{"formula": "orthorhombic iridium rhodium silicide (IrRhSi2)", "sg": "Pmn21", "case": "2/2 superlattice", "xc": "r2SCAN", "V/N [Å3/atom]": 13.9}
{"formula": "orthorhombic Co2ZrSiGe", "sg": "Cmmm", "case": "1/1 superlattice", "xc": "r2SCAN", "enthalpy of formation [eV atom⁻¹]": -0.60}
{"formula": "Sb2SSe2", "case": "sheet, two layers, parallel, Se over S", "xc": "HSE06+D3", "electron affinity [eV]": 4.83}
{"formula": "L12 TiPt3", "xc": "AM05", "remark": "doubtful: the average over energy may be far from the value at the Fermi level itself, and can even change the other way", "mean density of states in a window of roughly ±0.4 eV centred on EF [states/eV per atom]": 0.750}
{"formula": "Ti2I5Br", "sg": "Amm2", "xc": "LDA", "mean density of states in a window of roughly ±0.4 eV centred on EF [states/eV per atom]": 0.942}
{"formula": "CrB-type YGe", "sg": "Cmcm", "xc": "RPA@r²SCAN", "enthalpy of formation [eV atom⁻¹]": -0.97}
{"formula": "orthorhombic lanthanum scandium silicide (LaSc2Si)", "sg": "Cmcm", "xc": "PBEsol", "mean density of states in a window of roughly ±0.4 eV centred on EF [states/eV per atom]": 1.337}
{"formula": "LaYIr2AlGa2", "sg": "Cm", "case": "2 + 2 superlattice", "xc": "MACE-MPA-0 (machine-learned potential)", "V/N [Å3/atom]": 20.0}
{"formula": "monoclinic BaSiGe", "sg": "P2/c", "case": "2/2 superlattice", "xc": "r2SCAN", "mean Si–neighbor distance (3 nearest neighbors) [Å]": 2.488, "mean Ge–neighbor distance (3 nearest neighbors) [Å]": 2.574}
{"formula": "orthorhombic barium silver iridium sulfide (Ba2AgIrS4)", "sg": "Amm2", "case": "2/2 superlattice", "xc": "HSE06", "mean density of states in a window of roughly ±0.4 eV centred on EF [states/eV per atom]": 0.221}
{"formula": "TiPtPdAu", "sg": "I-4m2", "xc": "SevenNet-l3i5 (machine-learned potential)", "shear modulus (VRH average) [GPa]": 46.66, "E_Hill [GPa]": 129.3, "elastic stiffness coefficient c11 [GPa]": 219.0, "elastic stiffness coefficient c12 [GPa]": 177.1, "elastic stiffness coefficient c13 [GPa]": 164.4, "elastic stiffness coefficient c33 [GPa]": 250.2}
{"formula": "tetragonal cerium zirconium sulfide (CeZrS4)", "sg": "P4/nmm", "case": "2/2 superlattice", "xc": "PBEsol", "optical reflectivity at a wavelength of 589 nm [%]": 38.68, "index of refraction at 589 nm": 2.797, "extinction coefficient at 589 nm": 1.957, "index of refraction at 193 nm": 1.847, "extinction coefficient at 193 nm": 1.881}
{"formula": "orthorhombic CoRhIn4 intermetallic", "sg": "Pmmm", "case": "1/1 superlattice", "xc": "r2SCAN", "mean Co–neighbor distance (10 nearest neighbors) [Å]": 2.734}
{"formula": "tetragonal uranium nickel phosphide (UNiP2)", "sg": "P4/nmm", "xc": "PBEsol", "enthalpy of formation [eV atom⁻¹]": -0.82}
{"formula": "tetragonal HfZrNi2Au2Si4", "sg": "P-4m2", "case": "2/2 superlattice", "xc": "vdW-DF", "mean density of states in a window of roughly ±0.4 eV centred on EF [states/eV per atom]": 0.373}
{"formula": "hexagonal copper aluminum gallium oxide (Cu2AlGaO4)", "sg": "P-6m2", "case": "2/2 superlattice", "measured": "CuAl0.5Ga0.5O2 (alloy, R-3m): band gap 2.84 eV (optical absorption)", "xc": "PBE0", "calculated band gap Eg [eV]": 3.56}